Calculated properties

Y2S2BrI in Pmm2, on the lattice of Sc2S2BrI by HSE06+D3(BJ) -> calculated direct band gap 2.660 eV
tetragonal Y2ZnGeN4 in I-4, No. 82, on the lattice of Sc2ZnGeN4 by PBEsol -> calculated direct band gap 2.536 eV
orthorhombic BaCu2P4 in Fddd, No. 70 by r²SCAN+rVV10 -> calculated direct band gap 0.706 eV
tetragonal MgAg2SiSe4 in I-4, No. 82, on the lattice of MgAg2SiS4 by r²SCAN -> calculated direct band gap 2.159 eV
rhombohedral Pb3Sn2S3Se2 in R3m, No. 160 by LDA (remark: doubtful: the k-points may have missed a band edge, or a crossing of bands) -> calculated direct band gap 0.351 eV
triclinic ZnCd2Al2S6 in P1, No. 1, on the lattice of ZnCd2Al2Se6 by HISS -> calculated direct band gap 3.313 eV
1:2 ordered perovskite barium calcium tantalate by r²SCANh -> calculated direct band gap 4.873 eV
rhombohedral NaSbSe2 in R-3m, No. 166, -0.75% biaxial strain in the (11-20) plane by PBEsol -> calculated direct band gap 0.860 eV; vs experiment: unstrained NaSbSe2 (Fm-3m): band gap = 1.3 eV (298 K, approximate)
hexagonal NaBrF2 in P6_3/mmc, No. 194 by HSE12 -> calculated direct band gap 3.648 eV
trigonal Si3Ge2Sn in P3m1, No. 156, -2.4% uniaxial strain along [0001] by HSE06 -> calculated direct band gap 0.524 eV, E_strain 6.785 meV per atom, σ (uniaxial, tension positive) -3.973 GPa
monoclinic bismuth dioxide in C2/c, No. 15, +3% uniaxial strain along [001], other dimensions held by optB86b-vdW -> calculated direct band gap 1.257 eV; vs experiment: unstrained BiO2 (C2/c): optical gap = 2.0 eV (at an unstated temperature)
AcAgOSe in P4/nmm, +1.5% biaxial strain in the (110) plane by HISS -> calculated direct band gap 2.340 eV
monoclinic Ca2MgSe3 in Cc, No. 9 by HSEsol -> calculated direct band gap 3.774 eV
cubic Ra2LaPO6 in Fm-3m, No. 225 by HSE06 -> calculated direct band gap 6.026 eV
rhombohedral CdZn3Te4 in R3m, No. 160 by evGW0@r²SCAN -> calculated direct band gap 2.282 eV
Hf2S4Br3Cl in P1 by rev-vdW-DF2 -> calculated direct band gap 1.667 eV
orthorhombic Cu2CdSiS4 in Pmn2_1, No. 31, at 10 GPa by DD-r²SCANH -> calculated direct band gap 2.920 eV; vs experiment: Cu2CdSiS4 (orthorhombic, Pmn21) at ambient pressure: band gap = 2.45 eV
BaHfV2O8 in P-3m1 by HSE06 -> calculated direct band gap 4.573 eV
tetragonal Sr2BeN2 in I4/mmm, No. 139 by PBE0-1/3 -> calculated direct band gap 3.098 eV
Mo3S5Se in R3 by GFN1-xTB (tight binding) (remark: doubtful: it relaxed to a cell whose proportions differ from the given one's by over 8%) -> calculated direct band gap 0.538 eV
BaCO3 in C2/m by HSE06 -> calculated direct band gap 6.012 eV
rhombohedral boron monoselenide in R-3m, No. 166, +1.6% biaxial strain in the (0001) plane by DD-r²SCANH -> calculated direct band gap 3.859 eV
rhombohedral Rb4SeTe in R-3m, No. 166, -3.6% biaxial strain in the (11-20) plane, other dimensions held by evGW0@r²SCAN -> calculated direct band gap 3.849 eV
tetragonal Cd5OS4 in I-4m2, No. 119 by RS-DDH -> calculated direct band gap 1.884 eV
monoclinic Cd4MgZnSe5Te in Cm, No. 8, -1% biaxial strain in the (001) plane by r²SCAN -> calculated direct band gap 1.212 eV
monoclinic Mg2BN2I in C2/c, No. 15 by HSE06 -> calculated direct band gap 4.617 eV
InCl in Cmcm, +0.75% biaxial strain in the (001) plane by HSE06 -> calculated direct band gap 1.904 eV
orthorhombic K2Na2TiTe4 in C222, No. 21, +2% biaxial strain in the (100) plane by LDA -> calculated direct band gap 1.278 eV
InGa2TeSe2 in P3m1, +3.6% biaxial strain in the (0001) plane, other dimensions held by TASK -> calculated direct band gap 0.537 eV
monoclinic Ga2Si2O7 in C2/m, No. 12, on the lattice of Al2Si2O7 by sX-LDA -> calculated direct band gap 6.106 eV
rhombohedral CdSiF6 in R-3, No. 148 by DD-RSH-CAM -> calculated direct band gap 12.51 eV
orthorhombic RhGaS in Pmn2_1, No. 31, +2% uniaxial strain along [010], other dimensions held by HSE06 -> calculated direct band gap 1.046 eV, E_strain 4.985 meV per atom, σ (uniaxial, tension positive) 4.898 GPa